1. PbMn<sub>6</sub>O<sub>8</sub> (No. 225): DFT (r2SCAN) maximum spin magnetic moment on a single atom 4.150 μ_B
2. tetragonal GdSmNi4B4 (No. 123): PBE+U formation energy per atom -0.38 eV per atom
3. MoSSe, two-dimensional structure, +4.8% equibiaxial in-plane strain: DFT-PBEsol strain energy per atom 60.55 meV atom⁻¹, mean in-plane 2D stress (positive = tensile) 6.352 N/m
4. SnZnH<sub>6</sub> (No. 74): PET-OMat-S (machine-learned potential) K<sub>0</sub> 24 GPa
5. AlY<sub>5</sub>N<sub>6</sub> (No. 157): DFT-PBEsol electron effective mass m* 0.71 m0
6. iron(II) sulfide, two-dimensional structure: PET-OMat-S (machine-learned potential) (remark: without LO-TO splitting) ω<sub>max</sub>(Γ) 407 cm-1
7. diamond-cubic Ge (Fd-3m): GFN1-xTB (tight binding) v<sub>L</sub> (polycrystal) 4.794 km/s, transverse elastic wave velocity in the polycrystal 2.591 km/s, θ<sub>D</sub> from elastic constants 296.9 K; vs experimental value: longitudinal speed of sound = 5.18 km/s (293 K), transverse speed of sound = 3.207 km/s (cubic, 0 K), Debye temperature = 374 K (diamond, 300 K)
8. Ni<sub>5</sub>PtCo<sub>2</sub> (No. 123): SevenNet-l3i5 (machine-learned potential) (remark: without LO-TO splitting) ω<sub>max</sub>(Γ) 290 cm-1
9. CuAgLiSe<sub>2</sub> (No. 12): DFT-PBEsol unit-cell parameter a 7.443 angstrom, b 6.698 angstrom, c-axis lattice parameter 5.341 angstrom, volumetric mass density 5.343 g/cc, mean nearest-neighbor separation 2.537 angstrom, conventional unit cell angle β 128.3 degrees
10. RhAgCu2 (Pmm2): DFT-PBEsol formation energy per atom 0.18 eV per atom
11. tin dioxide (No. 137): rigid-ion Morse (force field) volume 11.8 A^3/atom; vs experimental value: SnO2 (P42/mnm): volume = 11.97 Å³/atom (diffraction)
12. cubic Cs2TaCl6 (No. 225): RPBE D(E) averaged from about 0.2 eV below to about 0.2 eV above E<sub>F</sub> 1.066 states/eV per atom, shear modulus (VRH average) 4.02 GPa, polycrystalline Young's modulus (Hill) 10.47 GPa, second-order elastic constant C<sub>11</sub> 12.93 GPa, second-order elastic constant C<sub>12</sub> 6.88 GPa, second-order elastic constant C<sub>44</sub> 4.85 GPa
13. ordered Si<sub>0.5</sub>Ge<sub>0.5</sub> (No. 156): Tersoff (force field) volume 21.3 A^3/atom
14. VWO<sub>4</sub> (No. 14), NSP calculation: DFT-PBE volume 10.7 A^3/atom
15. Zn<sub>4</sub>Cd<sub>4</sub>Te<sub>7</sub>Se (No. 156): Stillinger-Weber (force field) volume 30.2 A^3/atom
16. CoV<sub>5</sub>As<sub>3</sub> (No. 193): DFT-PBE maximum spin magnetic moment on a single atom 0.000 μ_B